DFT results

Formula & Space group & System & Method & Remark & Mean atomic volume [Å³ per atom] & measured \\
\hline
LiNbPt2 & P4/mmm & under biaxial strain of +2% in the (001) plane & GGA-PBEsol & - & 14 & - \\
MnCoPt2Ni2 & P2/m & - & PET-OMat-S (machine-learned potential) & - & 13 & - \\
Ga2Al2NAs3 & P3m1 & - & r²SCAN & - & 19 & - \\
CdSnSTe & Cm & at 4.5 GPa & OFR2 & - & 24 & - \\
Sn2Si4GeC & Pm & at 6 GPa & PET-OMat-S (machine-learned potential) & - & 20 & - \\
CoSi2 & C2/m & - & GGA-PBEsol & - & 12 & CoSi2 (Fm-3m): volume 12.87 Å³/atom (diffraction) \\
MgInSnPb & P4mm & - & BLYP & - & 30 & - \\
Fe5Ge2 & Ibam & under biaxial strain of -1% in the (001) plane & SevenNet-0 (machine-learned potential) & - & 13 & - \\
CsHg2GaTe4 & I222 & - & GGA-PBEsol & - & 37 & - \\
Ta2Nb3Pd & Cmmm & - & HSE06 & - & 17 & - \\
SrY2H8 & P4/mmm & - & HSE06 & - & 15 & - \\
Sr2Zn3Ge5 & P-4m2 & - & r²SCAN & - & 21 & - \\
Mg3Hg3Se5Te & P3m1 & - & LDA & - & 28 & - \\
Ta6NiPt & Pm-3 & - & HSE06 & - & 17 & - \\
Cd5Se4Te & R3m & - & SevenNet-0 (machine-learned potential) & - & 31 & - \\
TiMoPt4Ag2 & P-4m2 & - & r²SCAN & - & 16 & - \\
B3P2As & Pmm2 & at 4 GPa & PET-OMat-S (machine-learned potential) & - & 12 & - \\
Pt5ZnP & P4/mmm & at 10 GPa & GGA-PBEsol & - & 14 & - \\
Pb3Hg2Sn3S8 & Cm & - & GGA-PBEsol & - & 24 & - \\
HfZrCo4 & P-3m1 & - & HSE06 & doubtful: the cell isn't fully relaxed & 14 & - \\
KNaSrCaI6 & R3 & -2% uniaxial strain along [11-20] & SevenNet-l3i5 (machine-learned potential) & - & 45 & - \\
CaZn5Se6 & C2/m & - & r²SCAN & - & 20 & - \\
Sc2NbSb & Ama2 & - & PET-OMAD-S (machine-learned potential) & - & 20 & - \\
Al3GaO4 & C2 & - & HSE06 & - & 13 & - \\